{"compound": "titanium trisulfide", "space_group": "P21/m, No. 11", "system": "Cr_Ti, substituted fraction x = 1/8", "method": "TPSSh", "theoretical widest gap near the Fermi level [eV]": 0.914, "theoretical gap between filled and empty levels [eV]": 0.914, "net spin moment of the cell [μB]": 2, "largest spin moment on one atom [μB]": 2.416, "experiment": "undoped TiS3 (P21/m): band gap = 1.07 eV (optical absorption)"}
{"compound": "cubic hafnium(IV) nitride", "system": "Zn_Hf, Zn doping level: 16.7%", "method": "AM05", "theoretical widest gap near the Fermi level [eV]": 1.551, "theoretical gap between filled and empty levels [eV]": 0.000, "experiment": "undoped Hf3N4 (cubic Th3P4 type, I-43d): band gap = 1.8 eV (nearly direct; spectroscopy combined with theory, soft X-ray spectroscopy)"}
{"compound": "AlLaO6Y2", "space_group": "Pmn21, No. 31", "method": "HSE06", "theoretical widest gap near the Fermi level [eV]": 5.247, "theoretical gap between filled and empty levels [eV]": 5.247}
{"compound": "Ge3HfN8Si2", "space_group": "C2/m, No. 12", "system": "C_N (next to 1 Ge, 1 Hf and 2 Si), substituted fraction x = 1/16", "method": "N12-SX", "theoretical widest gap near the Fermi level [eV]": 1.336, "theoretical gap between filled and empty levels [eV]": 1.336, "net spin moment of the cell [μB]": 1, "largest spin moment on one atom [μB]": 0.388}
{"compound": "wakefieldite (yttrium orthovanadate)", "system": "Sc_Y, substituted fraction x = 1/6", "method": "PBEsol", "theoretical widest gap near the Fermi level [eV]": 2.854, "theoretical gap between filled and empty levels [eV]": 2.854, "experiment": "undoped YVO4 (I41/amd): band gap = 3.5 eV"}
{"compound": "BaZrO3", "space_group": "I4/mcm", "system": "Pd substituting for Zr, 1 in 6", "method": "DD-RSH-CAM", "theoretical widest gap near the Fermi level [eV]": 3.942, "theoretical gap between filled and empty levels [eV]": 3.942, "experiment": "undoped BaZrO3 (perovskite, Pm-3m): band gap = 5.0 eV (powder, optical spectroscopy)"}
{"compound": "AlAs5Ga7P3", "space_group": "Cm, No. 8", "method": "HISS+SOC", "theoretical widest gap near the Fermi level [eV]": 2.115, "theoretical gap between filled and empty levels [eV]": 2.115}
{"compound": "β-gallium(III) oxide", "system": "Ni_Ga (6-fold site), Ni doping level: 25%", "method": "HSE06", "remark": "doubtful: the cells may differ in a second way, such as a distortion that only some of them made, so their differences needn't come from the stated change", "theoretical widest gap near the Fermi level [eV]": 1.303, "theoretical gap between filled and empty levels [eV]": 1.303, "experiment": "undoped Ga2O3 (β, C2/m): band gap = 4.8 eV (298 K)"}
{"compound": "Y2O2BrI", "space_group": "P4mm", "system": "Te substituting for Br, 1 in 4", "method": "SCAN+rVV10", "theoretical widest gap near the Fermi level [eV]": 2.901, "theoretical gap between filled and empty levels [eV]": 0.207}
{"compound": "Cl4GeMn", "space_group": "C2/m, No. 12", "method": "r2SCAN", "theoretical widest gap near the Fermi level [eV]": 3.133, "theoretical gap between filled and empty levels [eV]": 3.133}
{"compound": "As4Ga2MgSn", "space_group": "I-42m, No. 121", "method": "HSE06", "theoretical widest gap near the Fermi level [eV]": 1.135, "theoretical gap between filled and empty levels [eV]": 1.135}
{"compound": "GeH2K3NO3", "space_group": "P-1, No. 2", "system": "Si_Ge, substituted fraction x = 1/4", "method": "HSE06", "theoretical widest gap near the Fermi level [eV]": 4.771, "theoretical gap between filled and empty levels [eV]": 4.771}
{"compound": "LaLuO6Y2", "space_group": "R3, No. 146", "system": "Zr_Y (site 1 of 2), substituted fraction x = 1/6", "method": "HSE06", "theoretical widest gap near the Fermi level [eV]": 5.163, "theoretical gap between filled and empty levels [eV]": 0.102, "net spin moment of the cell [μB]": 1, "largest spin moment on one atom [μB]": 0.247}
{"compound": "Ba2FO3Y", "space_group": "P4/nmm, No. 129", "system": "Rb_Ba (5-fold site), substituted fraction x = 1/8", "method": "PBEsol", "remark": "doubtful: the moment doesn't fit the electron count, so bands are partly filled on this k-mesh", "theoretical widest gap near the Fermi level [eV]": 3.548, "theoretical gap between filled and empty levels [eV]": 0.000}
{"compound": "AlGa2PSb2", "space_group": "P1, No. 1", "system": "As_Sb (site 4 of 4), substituted fraction x = 1/12", "method": "HSE12s", "theoretical widest gap near the Fermi level [eV]": 0.941, "theoretical gap between filled and empty levels [eV]": 0.941}
{"compound": "GeHfO3", "space_group": "R3m, No. 160", "method": "DD-RSH-CAM", "theoretical widest gap near the Fermi level [eV]": 5.503, "theoretical gap between filled and empty levels [eV]": 5.503}
{"compound": "Mg2O6ScTa", "space_group": "R3, No. 146", "system": "neutral Va_Sc, periodic cell with 40 atoms", "method": "DD-r2SCANH", "remark": "doubtful", "theoretical widest gap near the Fermi level [eV]": 3.796}
{"compound": "As4BeSi2Zn", "space_group": "I-4, No. 82", "method": "HSE06", "theoretical widest gap near the Fermi level [eV]": 1.788, "theoretical gap between filled and empty levels [eV]": 1.788}
{"compound": "As2BaHfO8", "space_group": "P-3, No. 147", "method": "HSE06", "theoretical widest gap near the Fermi level [eV]": 6.029, "theoretical gap between filled and empty levels [eV]": 6.029}
{"compound": "Ge8Si5Sn3", "space_group": "I-4, No. 82", "system": "Ga_Si (site 2 of 3), substituted fraction x = 1/10", "method": "HSE06", "theoretical widest gap near the Fermi level [eV]": 0.707, "theoretical gap between filled and empty levels [eV]": 0.000}
{"compound": "RbKMg2Bi2", "space_group": "P4mm", "method": "HSE06", "theoretical widest gap near the Fermi level [eV]": 0.904, "theoretical gap between filled and empty levels [eV]": 0.904}
{"compound": "Cd2SnO4", "space_group": "Pbam", "method": "r2SCANh", "theoretical widest gap near the Fermi level [eV]": 1.892, "theoretical gap between filled and empty levels [eV]": 1.892}
{"compound": "AsB3P2", "space_group": "P3m1, No. 156", "system": "neutral Va_B (next to 1 As and 3 P), periodic cell with 24 atoms", "method": "vdW-DF-cx", "theoretical widest gap near the Fermi level [eV]": 0.382, "theoretical gap between filled and empty levels [eV]": 0.000}
{"compound": "La2NaO6Ta", "space_group": "R3, No. 146", "system": "F_O (site 1 of 2), substituted fraction x = 1/24", "method": "HSE06", "theoretical widest gap near the Fermi level [eV]": 4.324, "theoretical gap between filled and empty levels [eV]": 1.526, "net spin moment of the cell [μB]": 1, "largest spin moment on one atom [μB]": 0.350}
{"compound": "Al7As4P3", "space_group": "P1, No. 1", "system": "Sb_As (site 4 of 4), substituted fraction x = 1/8", "method": "HSE06", "theoretical widest gap near the Fermi level [eV]": 1.878, "theoretical gap between filled and empty levels [eV]": 1.878}
{"compound": "CaCl4Mn", "system": "two-dimensional (2D) nanosheet", "method": "HSE06", "theoretical widest gap near the Fermi level [eV]": 5.216, "theoretical gap between filled and empty levels [eV]": 5.216, "largest spin moment on one atom [μB]": 4.639}
{"compound": "copper metasilicate", "space_group": "Pmma, No. 51", "system": "Mg_Si, substituted fraction x = 1/8", "method": "evGW@r2SCAN", "remark": "not the ground state; doubtful", "theoretical widest gap near the Fermi level [eV]": 2.461, "theoretical gap between filled and empty levels [eV]": 2.461, "experiment": "undoped CuSiO3 (dehydrated dioptase, R-3): band gap = 3.52 eV (powder, 300 K, UV-VIS reflectance)"}
{"compound": "Cl2MnO2Sn2", "system": "two-dimensional (2D) nanosheet", "method": "r2SCAN+rVV10", "theoretical widest gap near the Fermi level [eV]": 1.997, "theoretical gap between filled and empty levels [eV]": 1.997}
{"compound": "S6Se4Sn5", "space_group": "P-3m1, No. 164", "system": "neutral Va_S (site 1 of 3), periodic cell with 45 atoms", "method": "RS-DDH", "theoretical widest gap near the Fermi level [eV]": 1.482, "theoretical gap between filled and empty levels [eV]": 1.482, "experiment": "undoped SnS1.2Se0.8 (alloy, P-3m1): optical gap = 1.71 eV (300 K, piezoreflectance)"}
{"compound": "AgBaF5", "space_group": "P-1, No. 2", "system": "O_F (site 2 of 5), substituted fraction x = 1/20", "method": "mBEEF", "remark": "doubtful: the result may have an error that comes from the set-up or the analysis", "theoretical widest gap near the Fermi level [eV]": 1.281}
{"compound": "AsP", "system": "Si_As in a sheet, substituted fraction x = 1/24", "method": "GAM", "theoretical widest gap near the Fermi level [eV]": 1.152, "theoretical gap between filled and empty levels [eV]": 0.000}
{"compound": "rhombohedral perovskite LAO", "system": "Er_La, substituted fraction x = 1/8", "method": "PBEsol", "theoretical widest gap near the Fermi level [eV]": 3.233, "theoretical gap between filled and empty levels [eV]": 0.701, "experiment": "undoped LaAlO3 (perovskite, R-3c): band gap = 5.6 eV"}